When Y2ScInN4 (Pmmm) (at 2.5 GPa) is calculated with DD-RSH-CAM, the computed smallest direct gap is 1.714 eV. We ran WC on cubic BeO₂ (No. 205) ((001) in-plane biaxial strain of +2%) and found that its computed band gap is 3.96 eV. When hexagonal ScZr₂Al₆ (No. 191) is calculated with r2SCAN, the density of states within about 0.2 eV of the Fermi level is 0.340 states/eV per atom. We ran HSE06 on chalcopyrite CdGeP₂ (No. 122) ((001) in-plane biaxial strain of +1%) and found that its strain normal to the (001) plane is -1.147 %. We ran r2SCAN on hexagonal BaPdIn (No. 187) and found that its formation energy is -0.61 eV/atom. When orthorhombic Ge₂Si₅C (No. 25) is calculated with PBEsol, the lattice constant a is 3.698 Å, the lattice constant b is 7.413 Å, the lattice constant c is 5.219 Å, the density is 3.455 g/cm³ and the mean distance to the nearest neighbour is 2.155 Å. We ran SOGGA11 on cubic TiCu₂Ga (No. 216) and found that its volume is 14.6 Å³/atom. When tetragonal La₂NiGa (No. 123) is calculated with MACE-MPA-0 (machine-learned potential), the formation energy is -0.39 eV/atom. When Ta2TiNb3 (R-3m) (on the lattice of Ta2Nb3V) is calculated with r2SCAN, the lowest optical phonon at the zone centre (negative if imaginary) is 103.9 cm⁻¹. We ran PBEsol on Fe4AsP3Te4 (P1) and found that its transverse speed of sound in a polycrystal is 3.815 km/s and its elastic Debye temperature is 492.7 K. We ran r2SCAN on orthorhombic Si₂CN₄ (No. 41) ((001) in-plane biaxial strain of +1%) and found that its lattice constant a is 5.523 Å, its lattice constant b is 14.06 Å, its lattice constant c is 4.828 Å, its density is 2.200 g/cm³, its mean distance to the nearest neighbour is 1.496 Å and its shortest distance from Si to its first shell of neighbours is 1.702 Å. In the lab, Si2CN4 (Aea2) shows a = 5.44, b = 13.58, c = 4.81 Å (powder, diffraction, on the paper's own axes). When trigonal In₂Ga₂NSb₃ (No. 156) (sheared by +1.2% between the [11-20] and [0001] axes) is calculated with PET-MAD-S 1.6 (machine-learned potential), the energy relative to the unstrained cell is 0.270 meV/atom and the shear stress is 0.268 GPa. We ran PBEsol on Ti3Co2Ir3 (P-62m) (-3.6% uniaxial strain along [0001], other dimensions held) (remark: without LO-TO splitting) and found that its highest zone-center phonon is 294 cm-1. When orthorhombic Ga₆As₅Sb (No. 25) is calculated with optB88-vdW (remark: doubtful: it includes the strain energy of another functional's geometry), the formation energy is -0.28 eV/atom. When triclinic CdPb₅S₂Se₄ (No. 1) is calculated with r2SCAN, the mean distance to the nearest neighbour is 2.856 Å, the lattice constant a is 6.171 Å, the lattice constant b is 7.367 Å, the lattice constant c is 8.515 Å and the mean distance from the Pb site to its 4 nearest neighbours is 3.000 Å. When orthorhombic KBeBr₃ (No. 36) is calculated with HSE06, the volume is 32.6 Å³/atom. We ran HSE06 on rhombohedral GaAl₃P₂Sb₂ (No. 160) and found that its computed smallest direct gap is 0.547 eV and its hole mass (harmonic mean over directions) is 0.253 m_e. We ran PBEsol on trigonal MgHg₂Zn₃S₆ (No. 156) and found that its bulk modulus is 66 GPa. When triclinic InAsS₃Se (No. 1) is calculated with SevenNet-l3i5 (machine-learned potential) (remark: without LO-TO splitting), the highest zone-center phonon is 380 cm-1. When CdI2-type VI₂ (No. 164) (-3% strain applied along the [1-100] axis) is calculated with PBEsol+DMFT, the computed band gap is 2.46 eV. We ran HSE06 on trigonal BaSr₂ZrAl₂O₉ (No. 164) ((0001) in-plane biaxial strain of +0.5%) and found that its volume is 12.3 Å³/atom. We ran SevenNet-0 (machine-learned potential) on monoclinic Mg₂SiTe₃Se (No. 8) (remark: doubtful: it relaxed to a cell whose proportions differ from the given one's by over 8%) and found that its volume is 32.4 Å³/atom. When tetragonal Ti₄MoCu₃ (No. 99) is calculated with WC, the density of states within about 0.2 eV of the Fermi level is 0.879 states/eV per atom. When tetragonal BiTaS₄ (No. 88) is calculated with r2SCAN+D3(BJ)-ATM (remark: without LO-TO splitting), the highest zone-center phonon is 436 cm-1.